Computed values

Q: What does PBEsol give for lithium cadmium gallium telluride (LiCd2GaTe4) (space group I-42m, no. 121)?
A: The V/N is 31.8 Å^3/atom.

Q: What does PBEsol give for the Gd-Nb-Al compound GdNb2Al4 (space group I4/mmm, no. 139)?
A: The V/N is 18.3 Å^3/atom.

Task: estimate the r2SCAN result for NaP3O8 (space group C2/m, no. 12) (-2% [001] uniaxial strain).
Answer: V/N 10.7 Å^3/atom

Task: estimate the PET-OMat-S (machine-learned potential) result for calcium cobalt iron germanide (CaCoFeGe2) (space group I-4m2, no. 119).
Answer: V/N 16.6 Å^3/atom

Q: What does PBEsol give for BaAg2SiO3Se (space group Cmm2, no. 35) (+2% isotropic strain within the (100) plane)?
A: The V/N is 17.9 Å^3/atom.

Q: What does MACE-MPA-0 (machine-learned potential) give for the V-Mo-Fe compound V2MoFe (space group Fm-3m, no. 225)?
A: The V/N is 13.2 Å^3/atom.

Q: What does PBEsol give for the Fe-Pt compound FePt3 (space group I4/mmm, no. 139) (-1.5% isotropic strain within the (001) plane)?
A: The V/N is 14.1 Å^3/atom.
In the lab, unstrained FePt3 (Pm-3m) shows a volume of 14.42 Å³/atom (diffraction).

Task: estimate the PBEsol result for zinc gallium aluminum sulfide (ZnGaAlS4) (space group I-4, no. 82).
Answer: V/N 20.4 Å^3/atom

Task: estimate the PBEsol result for Hf6CN2 (space group P-31m, no. 162).
Answer: V/N 15.4 Å^3/atom

Task: estimate the HSE06 result for Rb2CaPbBr6 (space group Fm-3m).
Answer: V/N 39.8 Å^3/atom

Task: estimate the HSE06 result for Cu3AgGa2Al2Te8 (space group C2, no. 5) (+0.8% isotropic strain within the (001) plane).
Answer: V/N 28.8 Å^3/atom

Task: estimate the PBEsol result for the Co-Sn compound CoSn2 (space group I4/mcm, no. 140) (-0.8% isotropic strain within the (100) plane).
Answer: V/N 17.5 Å^3/atom
As measured, unstrained CoSn2 (I4/mcm) has a volume of 18.42 Å³/atom (diffraction).

Q: What does LDA give for LiNbO3-type ZnGeO3 (space group R3c, no. 161) (-1.6% isotropic strain within the (11-20) plane)?
A: The V/N is 9.3 Å^3/atom.

Task: estimate the HSE06 result for indium chromium gallium fluoride (InCrGaF6) (space group C2, no. 5).
Answer: V/N 17.2 Å^3/atom

Task: estimate the LDA result for lead hafnium oxide (PbHfO3) (space group I4/mcm, no. 140).
Answer: V/N 13.4 Å^3/atom
Experiment gives PbHfO3 (Pbam) a volume of 14.10 Å³/atom (100 K, diffraction).

Q: What does rVV10 give for C18H10F2N2O4 (space group P-1) (at 2 GPa)?
A: The V/N is 9.1 Å^3/atom.
Experiment gives C18H10F2N2O4 (P-1) at ambient pressure a volume of 10.92 Å³/atom (293 K, diffraction).

Task: estimate the rVV10 result for C6H7N3O3 (space group P21/c) (-0.8% biaxial strain in the (001) plane).
Answer: V/N 8.9 Å^3/atom
Experiment gives unstrained C6H7N3O3 (P21/c) a volume of 8.66 Å³/atom (120 K, diffraction).

Task: estimate the rVV10 result for C6H5PO3 (space group P2_1/m, no. 11) (under an applied pressure of 1 GPa).
Answer: V/N 10.1 Å^3/atom

Task: estimate the r2SCAN result for aluminum gallium oxide (AlGaO3) (space group C2/c, no. 15).
Answer: V/N 9.8 Å^3/atom

Q: What does r2SCAN give for zinc-blende MoN?
A: The V/N is 12.4 Å^3/atom.
In experiments on MoN (P63mc), the volume is 10.01 Å³/atom (diffraction).

Q: What does r2SCAN give for iron silicide (Fe5Si) (space group P-62m, no. 189) (+1% isotropic strain within the (0001) plane) (remark: doubtful)?
A: The V/N is 11.9 Å^3/atom.

Task: estimate the SevenNet-0 (machine-learned potential) result for scandium oxide (Sc2O3) (space group Pbcn, no. 60).
Answer: V/N 11.6 Å^3/atom
In experiments on Sc2O3 (Ia-3), the volume is 11.89 Å³/atom (296 K, diffraction).

Task: estimate the PBEsol result for monteponite (CdO) (+1.5% [001] uniaxial strain).
Answer: V/N 13.1 Å^3/atom
When unstrained CdO (Fm-3m) is measured, the volume is 12.95 Å³/atom (diffraction).

Q: What does rev-vdW-DF2 give for tungsten molybdenum sulfide (WMoS4) (space group P-6m2, no. 187)?
A: The V/N is 17.9 Å^3/atom.